## AgY₂AsTe₂ (No. 119), using the AgIn₂AsTe₂ cell parameters
mBEEF results
calculated band gap: 0.84 eV

## ordered In₀.₂Ga₀.₈Sb (No. 44)
r2SCAN+D3(BJ) results
calculated band gap: 0.22 eV

## silver aluminium oxide (No. 33), [001]–[010] shear strain: +1.2%
HSE06 hybrid DFT results
calculated band gap: 2.39 eV
expt.: unstrained AgAlO2 (orthorhombic β, Pna21): band gap 2.95 eV

## Sc₂RuPd (No. 123)
HISS results
calculated band gap: 0.00 eV

## strontium hexafluoroplumbate(IV) (No. 148)
r2SCAN meta-GGA results
calculated band gap: 3.74 eV

## CaSrSb₂As₂ (No. 6), using the BaSrSb₂As₂ cell parameters
HSE06 hybrid DFT results
calculated band gap: 0.00 eV

## Ga₃PAsSb (No. 20), using the Al₃PAsSb cell parameters
r2SCAN meta-GGA results
calculated band gap: 0.90 eV

## monoclinic arsenic(III) telluride
GLLB-SC results
calculated band gap: 0.77 eV
expt.: band gap 0.46 eV (alpha, monoclinic)

## GeSi7 (P-43m), +2.4% uniaxial strain along [111], other dimensions held
HSE06 hybrid DFT results
calculated band gap: 0.94 eV

## ordered Hg₀.₂₅Mg₀.₇₅Te (No. 38), under uniaxial strain of +2% in the [001] direction, other dimensions fixed
DFT-LDA results
calculated band gap: 1.08 eV

## SrAl₂P₂ (No. 166)
CAM-B3LYP results
calculated band gap: 3.26 eV

## Sc₂InGaN₄ (No. 10)
DSH results
calculated band gap: 3.17 eV